DFT results

- Mg6SeTe5 (Cmmm), +2.4% biaxial strain in the (001) plane: MACE-MPA-0 (machine-learned potential) (remark: without LO-TO splitting) highest phonon wavenumber at q = 0 (without LO–TO splitting) 190 cm-1
- SnGeHf₂O₈ (No. 35): SevenNet-0+D3(BJ) (machine-learned potential) (remark: without LO-TO splitting) highest phonon wavenumber at q = 0 (without LO–TO splitting) 783 cm-1
- ZrPbAg₂S₄ (No. 12): PET-OMat-S (machine-learned potential) (remark: without LO-TO splitting) highest phonon wavenumber at q = 0 (without LO–TO splitting) 284 cm-1
- rutile-type ZrO2 (P42/mnm): rigid-ion Morse (force field) (remark: without LO-TO splitting) highest phonon wavenumber at q = 0 (without LO–TO splitting) 929 cm-1 [observed: ZrO2 (monoclinic, P21/c): highest zone-centre phonon 753 cm⁻¹ (powder, Raman spectroscopy)]
- LiTlTaP3 (Ama2): PET-MAD-S 1.6 (machine-learned potential) (remark: without LO-TO splitting) highest phonon wavenumber at q = 0 (without LO–TO splitting) 393 cm-1
- PtHfSi (No. 216), lattice fixed to that of TiPtSi: GGA-PBE (remark: without LO-TO splitting) highest phonon wavenumber at q = 0 (without LO–TO splitting) 304 cm-1
- BiPb₂AlO₆ (No. 225): SevenNet-l3i5 (machine-learned potential) (remark: without LO-TO splitting) highest phonon wavenumber at q = 0 (without LO–TO splitting) 685 cm-1
- hcp magnesium metal (No. 194), biaxially strained by -2.4% in the (112̄0) plane, cell otherwise fixed: vdW-DF-cx (remark: without LO-TO splitting) highest phonon wavenumber at q = 0 (without LO–TO splitting) 288 cm-1 [observed: unstrained Mg (hcp, P63/mmc): highest zone-centre phonon 7.23 THz (290 K, Γ3+ mode, from force-constant fit to measured phonon data)]